DFT results

Formula & Space group & Case & Method & Result & measured \\
\hline
Cu2 O5 S1 & No. 12 & - & r²SCAN+U & magnetic moment 0.0 μB/atom & CuS0.5O2.5 (alloy, C2/m): saturation moment per atom 0.0575 μB (along b, 1.5 K, neutron diffraction) \\
Fe2 W1 & No. 194 & - & DFT (r2SCAN) & formation energy 0.1 eV/atom & - \\
Ti3MoGa2 & Cmmm & (100) surface, slab: large & RPBE & adsorption energy of OH by RPBE -1.897 eV & - \\
B1 Mn2 O4 & No. 14 & - & r²SCAN+U & formation energy -2.3 eV/atom & - \\
As1 Se3 Tl3 & No. 160 & - & DFT (r2SCAN) & shear modulus 5 GPa; Young's modulus 14 GPa & - \\
Al1 B3 Ca1 O7 & No. 67 & - & DD-r²SCANH & calculated band gap 9.1 eV & - \\
NaCl-type ScO & - & (100) surface plane & r²SCAN+rVV10 & work function 2.5 eV & - \\
LiCrMo2O8 & P-1 & - & r²SCAN+U & largest atomic moment 2.38 μB; magnetisation 0.00 T; lead of parallel spins over the best other order -4 meV per magnetic atom & ordered moment 2.3 μB (for Cr, low-temperature neutron diffraction) \\
Cr1 Fe1 O6 Y2 & No. 14 & - & DFT (r2SCAN) & largest atomic moment 3.86 μB; magnetisation 0.21 T; lead of parallel spins over the best other order -77 meV per magnetic atom & - \\
TlCdCl3 & Pnma & - & HSE06+D3 & magnetic moment 0.0 μB/atom & - \\
ordered In$_{0.2}$Al$_{0.8}$Sb & No. 44 & (100) surface plane & RPBE & adsorption energy of H by RPBE 0.62 eV & - \\
In5 Pd2 Sr1 & No. 71 & (110) surface plane & DFT (r2SCAN) & surface energy 0.8 J/m2 & - \\